| Formula | Space group | experimental value | Functional | Result |
|---|---|---|---|---|
| Cs2Ca3I8 | C2/m | - | HSE06 | calculated Eg (direct) 4.97 eV |
| LiZn2InSe4 | I-42m | - | HSE06 | calculated Eg (direct) 2.50 eV |
| rutile stannic oxide | P42/mnm | band gap 3.6 eV (rutile, direct, low temperature), density 6.95 g/cm³ (cassiterite, single crystal) | HSE06 | calculated Eg (direct) 2.93 eV; density ρ 6.94 g/cm³; E_compound − E_competing phases -458 meV/atom |
| ordered Mg0.75Hg0.25S | P-43m | - | HSE06 | calculated Eg (direct) 2.99 eV; bandgap calculated with spin–orbit coupling (SOC) 2.95 eV |
| SrMn4O8 | P21/c | - | HSE06 | calculated Eg (direct) 3.18 eV; density ρ 4.74 g/cm³; E_compound − E_competing phases -11 meV/atom |
| AlSbO3 | R-3 | - | HSE06 | calculated Eg (direct) 4.94 eV |
| SrTe3O8 | P42/m | - | HSE06 | calculated Eg (direct) 3.76 eV |
| Ni(N2H5)2(SO4)2 | P-1 | - | HSE06 | calculated Eg (direct) 5.55 eV |
| 2H-tin(IV) sulfide | P-3m1 | smallest direct gap 2.88 eV (optical measurement), band gap 2.22 eV (hexagonal, 300 K) | HSE06 | calculated Eg (direct) 2.74 eV; bandgap calculated with spin–orbit coupling (SOC) 2.32 eV |
| NaMoO3F | P21/m | - | HSE06 | calculated Eg (direct) 4.82 eV |
| zinc-blende CdS | F-43m | band gap 2.42 eV (sphalerite, 298 K) | r²SCAN | calculated Eg (direct) 1.51 eV |
| NbRhSn | F-43m | - | r²SCAN | calculated Eg (direct) 1.16 eV |
| CaSiTeO6 | P312 | - | HSE06 | calculated Eg (direct) 5.74 eV |
| SiTeS | P21/c | - | HSE06 | calculated Eg (direct) 2.89 eV |
| GaTeCl | Pnnm | - | HSE06 | calculated Eg (direct) 2.99 eV |
| Cs2SnGe3O9 | P63/m | - | HSE06 | calculated Eg (direct) 4.86 eV; density ρ 5.05 g/cm³; E_compound − E_competing phases -41 meV/atom |